* NdSc$_3$Zr$_4$O$_{14}$ (No. 166): r²SCAN atomic volume 13 Å³ per atom
* Mg$_2$NbN$_3$ (No. 15): MS2 atomic volume 10 Å³ per atom
* VMoO$_2$ (No. 166): r²SCAN atomic volume 10 Å³ per atom
* In$_2$SiI$_8$ (No. 12): r²SCAN+rVV10 atomic volume 41 Å³ per atom
* Ni$_6$MnO$_8$ (No. 65): r²SCAN+U atomic volume 10 Å³ per atom; vs experiment: Ni6MnO8 (Fm-3m): volume 9.60 Å³/atom (diffraction)
* TaSi (No. 71): r²SCAN atomic volume 16 Å³ per atom
* AgBi$_2$Te$_4$ (No. 166): r²SCAN+rVV10 atomic volume 31 Å³ per atom
* Zr$_6$Ga$_2$C (No. 14): r²SCAN atomic volume 20 Å³ per atom
* Tl$_2$Cu$_2$ZrTe$_4$ (No. 12): r²SCAN+rVV10 atomic volume 27 Å³ per atom
* PdTe$_5$ (No. 10): r²SCAN atomic volume 30 Å³ per atom
* AgCuCdSnTe$_4$ (No. 82): r²SCAN+rVV10 atomic volume 31 Å³ per atom
* LaCu$_5$Si$_3$ (No. 62): r²SCAN atomic volume 15 Å³ per atom